First-principles data

Task: estimate the PET-OMat-S+D3(BJ) (machine-learned potential) result for GaAl<sub>4</sub>PAs<sub>4</sub> [R3m] (biaxial ε<sub>∥</sub> = +1%, (0001) plane).
Answer: E(ε) − E(0) 2.245 meV/atom and mean in-plane normal stress in the tension-positive convention 1.596 GPa

Task: estimate the DFT-PBE result for alumina [R3m] (+0.8% axial strain in the [0001] direction).
Answer: static k value 15.1
Measurements on unstrained Al2O3 (phase not stated) find a static permittivity of 9.9 (at 10 GHz).

Q: What does DFT-PBE give for Sr<sub>2</sub>SnZrO<sub>6</sub> [Pmm2]?
A: The enthalpy of formation is -2.85 eV atom⁻¹.

Task: estimate the DFT-PBEsol result for ScBiO<sub>2</sub>Te [I4mm] (biaxial ε<sub>∥</sub> = -2%, (110) plane) (remark: without LO-TO splitting).
Answer: maximum zone-center phonon frequency (no LO-TO splitting) 507 1/cm

Q: What does DFT-r2SCAN give for InTiO<sub>3</sub> [Pm-3m]?
A: The bulk modulus B is 195 GPa.

Task: estimate the DFT-r2SCAN result for Ti<sub>5</sub>Ga<sub>4</sub> [P6<sub>3</sub>/mcm] (biaxial ε<sub>∥</sub> = -0.8%, (0001) plane).
Answer: (0001) out-of-plane strain 0.455 %

Q: What does DFT (LDA) give for Ca<sub>3</sub>Ga [Fm-3m]?
A: The average volume per atom is 28.3 Å³/atom.

Task: estimate the PET-OMAD-S (machine-learned potential) result for InGa3Tl2P6 [P-4m2].
Answer: bulk modulus B 67 GPa

Q: What does PW91 give for TaSbO<sub>5</sub> [I4mm]?
A: The calculated smallest direct gap is 1.477 eV.

Task: estimate the DFT-HSE06 result for Sc2GaAlO6 [P-6m2] (-2% biaxial strain in the (0001) plane).
Answer: calculated smallest direct gap 5.428 eV

Task: estimate the DFT-PBEsol result for TiTa<sub>2</sub>Co<sub>9</sub> [P4/mmm] (at p = 5 GPa).
Answer: calculated electronic band gap 0.00 eV

Task: estimate the DFT (LDA) result for a sheet of MoTe2.
Answer: ionisation energy 5.15 eV

Task: estimate the DFT-PBE result for In<sub>6</sub>PAs<sub>3</sub>Sb<sub>2</sub> [P3m1] (under biaxial strain of -3.6% in the (0001) plane, other dimensions fixed).
Answer: calculated electronic band gap 0.00 eV

Task: estimate the DFT-PBE result for AuZr2 [I4/mmm] (on the lattice of CuZr2).
Answer: mean Fermi velocity ⟨v<sub>F</sub>⟩ 4.599 10⁵ m/s

Task: estimate the GFN1-xTB (tight binding) result for ordered Si<sub>0.5</sub>Ge<sub>0.5</sub> [Iba2] (under biaxial strain of +3.6% in the (001) plane, other dimensions fixed).
Answer: DOS near E<sub>F</sub> (about ±0.2 eV) 0.058 states/eV per atom, E(ε) − E(0) 23.59 meV/atom and mean in-plane normal stress in the tension-positive convention 4.134 GPa

Task: estimate the PET-OMat-S (machine-learned potential) result for Al<sub>8</sub>C<sub>4</sub>S<sub>3</sub>O [R3m] (biaxial ε<sub>∥</sub> = +1.5%, (0001) plane).
Answer: average volume per atom 15.5 Å³/atom

Q: What does DFT-PBE give for barium iron tantalate [P4/mmm] (remark: not the ground state)?
A: The DOS near E<sub>F</sub> (about ±0.2 eV) is 0.238 states/eV per atom, the spin polarization near the Fermi level is -55.75 % and the highest spin moment of any atom is 3.558 μ_B.

Task: estimate the DFT-PBE result for VNbO<sub>4</sub> [P2<sub>1</sub>/c].
Answer: magnetic moment 0.33 Bohr magnetons per atom

Q: What does SevenNet-l3i5 (machine-learned potential) give for TiMo<sub>2</sub>NiGe<sub>8</sub> [Pm]?
A: The lowest zone-center optical phonon frequency (negative if imaginary) is 58.95 1/cm.

Q: What does PBE+D3(BJ) give for In2GaAl2P5 [Cm] (remark: doubtful)?
A: The effective mass of electrons is 0.41 m0.

Q: What does GW (G0W0 from PBEsol) give for CuPt-ordered In<sub>0.5</sub>Ga<sub>0.5</sub>P [R3m]?
A: The calculated smallest direct gap is 1.179 eV.
In experiments on it, the band gap is 1.8 eV (CuPt-ordered, 298 K, approximate, spontaneously ordered sample).

Task: estimate the DFT-PBEsol result for polar orthorhombic zirconia.
Answer: calculated smallest direct gap 3.973 eV
When ZrO2 (monoclinic, P21/c) is measured, the smallest direct gap is 5.3 eV (electron energy loss spectroscopy).

Q: What does DFT-PBE give for zinc-blende InAs [F-43m] (+2.4% biaxial strain in the (111) plane)?
A: The average volume per atom is 30.4 Å³/atom.
Experimentally, unstrained InAs (F-43m) has a volume of 27.79 Å³/atom (diffraction).

Q: What does DFT-PBEsol give for Pb<sub>2</sub>HfSnO<sub>6</sub> [I4mm] (lattice parameters set to Pb<sub>2</sub>HfTiO<sub>6</sub> values)?
A: The lowest zone-center optical phonon frequency (negative if imaginary) is -136.4 1/cm, the relative permittivity ε<sub>r</sub> (electronic contribution, averaged over directions) is 6.056, the directionally averaged long-wavelength refractive index is 2.461 and the n<sub>e</sub> − n<sub>o</sub> is -0.064.

Q: What does PBE0@PBE give for monoclinic indium monoselenide (+2.25% [010] uniaxial strain, lateral dimensions fixed)?
A: The calculated electronic band gap is 1.72 eV.
When unstrained InSe (R3m) is measured, the band gap is 1.26 eV (300 K, Photoluminescence).

Task: estimate the rev-vdW-DF2 result for NbReS<sub>2</sub>Te<sub>2</sub> [Pmn2<sub>1</sub>].
Answer: DOS near E<sub>F</sub> (about ±0.4 eV) 0.386 states/eV per atom

Task: estimate the DFT-r2SCAN result for ordered PtSb<sub>0.5</sub>As<sub>0.5</sub> [P-6m2] (biaxial ε<sub>∥</sub> = -2%, (0001) plane) (remark: doubtful: the average over energy may be far from the value at the Fermi level itself, and can even change the other way).
Answer: DOS near E<sub>F</sub> (about ±0.2 eV) 0.471 states/eV per atom

Q: What does DFT-PBE give for strontium stannate [Imma] (+1.6% axial strain in the [100] direction)?
A: The cell length a is 5.885 angstrom, the cell length b is 8.134 angstrom, the c-axis lattice parameter is 5.815 angstrom, the density is 6.069 g/cm^3, the mean NN distance is 2.175 angstrom and the shortest bond length from O to its first coordination sphere is 2.086 angstrom.
Measurements on unstrained SrSnO3 (perovskite, Pnma) find a density of 6.434 g/cm³ (from unit-cell volume).

Task: estimate the PET-OMAD-S (machine-learned potential) result for Ga<sub>2</sub>AlN<sub>3</sub> [P3m1] (biaxial ε<sub>∥</sub> = +1%, (11-20) plane).
Answer: E(ε) − E(0) 2.518 meV/atom and mean in-plane normal stress in the tension-positive convention 3.657 GPa

Q: What does DFT-r2SCAN give for Li2Ca4AgCd [R-3m] (remark: doubtful: it includes the strain energy of another functional's geometry)?
A: The enthalpy of formation is -0.17 eV atom⁻¹.

Task: estimate the PBE+D3(BJ) result for ordered WSe<sub>1.75</sub>Te<sub>0.25</sub> [P3m1] (biaxial ε<sub>∥</sub> = -3%, (0001) plane).
Answer: average volume per atom 19.4 Å³/atom

Q: What does PBE+U give for CsRbV<sub>2</sub>F<sub>10</sub> [Pmc2<sub>1</sub>]?
A: The calculated band gap on the k-point mesh, which may exceed the true gap (0 if below 0.1 eV) is 2.23 eV.